First-principles data

[evGW0@r²SCAN] elpasolite Cs2NaYF6 (#225): calculated energy gap = 11.1 eV
[PBEsol] Ca2CuO3 (#71), [001] axis strained uniaxially by +1%: calculated energy gap = 0.0 eV [measured: unstrained Ca2CuO3 (Immm): band gap = 1.7 eV (electron spectroscopy)]
[HSE06] ScNbO4 (I41/a): calculated energy gap = 5.0 eV [measured: ScNbO4 (P2/c): optical gap = 4.8 eV (from a fit with excitons, not a Tauc plot, at room temperature, by diffuse reflectance, on a powder)]
[HSE06] SnPbSi2O8 (Cmm2), on the lattice of SnGeSi2O8: calculated energy gap = 3.8 eV
[optB88-vdW] Na2InGaH4 (#38), [001] axis strained uniaxially by +1.6%: calculated energy gap = 0.8 eV
[PBEsol] NiAs2 (Pnnm), on the lattice of NiP2: calculated energy gap = 0.0 eV [measured: unstrained NiAs2 (β, rammelsbergite, marcasite type, Pnnm): band gap = 0.05 eV (ceramic, approximate thermal gap from 400-500 K data, sintered sample, resistivity versus temperature)]
[HSE06] PbSb2Te4 (#166): calculated energy gap = 0.6 eV
[HSE06+D3(BJ)] gamma-InSe, [11-20] axis strained uniaxially by -0.8%: calculated energy gap = 1.2 eV [measured: unstrained InSe (R3m): band gap = 1.26 eV (300 K, Photoluminescence)]
[HSE06] Ba4N2HI (#166), at the lattice parameters of Ba4N2HBr: calculated energy gap = 1.9 eV
[r²SCAN-L] InGa2AlAs4 (Amm2), -2% uniaxial strain along [100]: calculated energy gap = 0.5 eV
[HSEsol] ScGe2 (Cmcm): calculated energy gap = 0.0 eV [measured: band gap = 0 eV (a metal, no gap)]
[r2SCAN] InGaPSb (#156): calculated energy gap = 0.3 eV
[LDA] Zn2InSb2 (P-3m1): calculated energy gap = 0.0 eV
[HSEsol] BaCaPd4Zn4 (#65): calculated energy gap = 0.0 eV
[HSE03] Sr3InO (#221), +1% biaxial strain parallel to (001): calculated energy gap = 0.0 eV
[LDA] Ba4C3F (#221): calculated energy gap = 0.0 eV
[r2SCAN] Ba2AlSi3 (#44), at the lattice parameters of Ca2AlSi3: calculated energy gap = 0.0 eV
[HSEsol] V3Te2 (#139): calculated energy gap = 0.0 eV
[GLLB-SC] MgCN2 (#166), [0001] axis strained uniaxially by +1%: calculated energy gap = 6.2 eV
[PBEsol+U] VInF3 (Pm-3m), -2% biaxial strain in the (111) plane: calculated energy gap = 1.2 eV
[DD-r²SCANH] ZnTe (F-43m): calculated energy gap = 2.5 eV [measured: band gap = 2.28 eV (zincblende, 300 K)]
[HSE06] Tl2Te (#12), at the lattice parameters of In2Te: calculated energy gap = 0.0 eV
[r2SCAN] Ti3MoNi2 (P4/mmm): calculated energy gap = 0.0 eV
[OFR2] SbGa3P3As (#160): calculated energy gap = 0.0 eV